Simulation summary

Compound & Symmetry & Case & Method & Remark & Result & expt. \\
\hline
rocksalt ZnO & Fm-3m, cubic & (110) biaxial strain, ε = -1% & GGA-PBE & - & volume 10.1 Å³/atom & unstrained ZnO (P63mc): volume 11.90 Å³/atom (298 K, diffraction) \\
SiTeO4 & Cmmm, orthorhombic & with the lattice vectors of GeTeO4 & SevenNet-l3i5 (machine-learned potential) & - & lowest optical phonon at the zone centre (negative if imaginary) -221.7 cm⁻¹ & - \\
Cu3BrI2 & Cc, monoclinic & - & r²SCAN & doubtful: it includes the strain energy of another functional's geometry & energy relative to the Imm2 order -0.196 meV/atom & - \\
W3VO8 & Cmmm, orthorhombic & - & GGA-PBE & doubtful & density of states within about 0.4 eV of the Fermi level 0.449 states/eV per atom & - \\
HfTiZr2O8 & I-42m, tetragonal & - & GGA-PBEsol & - & theoretical band gap 3.42 eV & - \\
Sn4S3Se2Te3 & Pm, monoclinic & uniaxial [010] strain of -3.6% & vdW-DF2 & - & theoretical band gap 0.00 eV & - \\
LaCuOS & P4/nmm, tetragonal & - & PBE+U & - & volume 17.6 Å³/atom & volume 17.00 Å³/atom (diffraction) \\
SnGeTe2 & Pmn21 & - & r2SCAN+rVV10 & - & volume 30.3 Å³/atom & - \\